Within PBEsol, MgCu2Ga [#123] (+1.2% [100]/[001] shear strain) (remark: without LO-TO splitting) is found to have a highest Γ-point phonon frequency of 304 cm^-1.
Within r2SCAN, elemental silicon-III ([111] axis strained uniaxially by -1.2%) (remark: metallic, and in good metals electrons carry most of the heat; the lattice part leaves out scattering by electrons, so may be too high) is found to have a lowest ω_opt(Γ) (< 0 if imaginary) of 174.2 cm^-1, a mean κ_lat (T = 300 K) of 33.06 W/mK, a phonon thermal conductivity κph in the plane normal to c at room temperature of 34.01 W/mK, a κL,c(300 K) of 31.16 W/mK and a lattice thermal conductivity (κxx + κyy + κzz)/3 at room temperature with one isotope per element of 34.14 W/mK. Experimentally, unstrained Si (Ia-3) has a thermal conductivity of 20 W/(m K) (polycrystal, 300 K, measured total).
VSnS2Se2 [#164] was studied in LDA, where its ΔEf equals -0.6 eV atom⁻¹.
Within HSE06, SrCu2O3 [#59] (-1.5% [001] uniaxial strain, lateral dimensions fixed) is found to have a DOS within ~0.4 eV of EF of 0.232 states/eV per atom, a strain-induced change in total energy of 1.067 meV/atom and a uniaxial stress (+ tensile, − compressive) of -1.704 GPa.
ThTlInF6 [#174] was studied in PBEsol, where its ⟨ε∞⟩ equals 3.542 and its isotropically averaged refractive index n(λ → ∞) equals 1.882.
InB3Sb2As2 [#38] (-3% biaxial strain parallel to (001)) was studied in r2SCAN, where its mean atomic volume equals 19 A^3/atom.
AgBS2 [#122] (-2% biaxial strain parallel to (001)) was studied in PBEsol, where its strain-induced change in total energy equals 4.795 meV/atom and its mean in-plane stress σ∥ (positive = tensile) equals -2.451 GPa.
ordered Cs1.5Rb0.5S [#115] (at p = 0.5 GPa) was studied in HSE06, where its calculated direct band gap equals 2.935 eV.